Ta$_2$V$_3$CN$_4$ [P3m1, no. 156] was studied in r2SCAN+rVV10, where its atomic volume equals 10 A^3/atom.

Within GGA-PBE, rhombohedral LiNbO$_3$ [R3c, no. 161] (Cc input geometry) is found to have an atomic volume of 11 A^3/atom. When it is measured, the volume is 10.62 Å³/atom (293 K, diffraction).

Within MACE-MPA-0 (machine-learned potential), NiAg$_2$Al$_5$ intermetallic [Pmm2, no. 25] (+2.4% equibiaxial strain in (001)) is found to have an atomic volume of 16 A^3/atom.

Ba$_2$LaNbO$_6$ (barium lanthanum niobium oxide) [C2/m, no. 12] was studied in GGA-PBEsol, where its atomic volume equals 16 A^3/atom. As measured, Ba2LaNbO6 (C2/m) has a volume of 15.61 Å³/atom (300 K, diffraction).

B2 LiAg was studied in r²SCAN, where its atomic volume equals 15 A^3/atom. In the lab, it shows a volume of 15.90 Å³/atom (diffraction).

PbSi$_3$C$_4$ [Amm2, no. 38] (ordered variant in Imm2) was studied in GGA-PBEsol, where its atomic volume equals 12 A^3/atom.

wurtzite AlP [P63mc] was studied in GGA-PBEsol, where its atomic volume equals 20 A^3/atom.

Within GFN1-xTB (tight binding), β-Sn [I41/amd] (-2.4% uniaxial strain along [110]) is found to have an atomic volume of 22 A^3/atom. Experiment gives unstrained Sn (I41/amd) a volume of 27.06 Å³/atom (298 K, diffraction).